{"compound": "Au₂LiMn", "space_group": "Fm3̄m", "system": "ferromagnetic alignment", "method": "DFT-LDA", "largest spin moment on one atom [μB]": 3.750}
{"compound": "C₁₆H₂₈CuN₂O₂", "space_group": "C2/c", "method": "r2SCAN+D4", "largest spin moment on one atom [μB]": 0.614}
{"compound": "F₂Mn", "space_group": "I4/mmm", "method": "HISS", "largest spin moment on one atom [μB]": 4.589, "lab value": "F2Mn (P42/mnm): ordered moment = 5.12 μB (for Mn, neutron powder diffraction)"}
{"compound": "F₆TiV", "space_group": "I4/mmm", "method": "GGA-PBEsol", "largest spin moment on one atom [μB]": 2.201}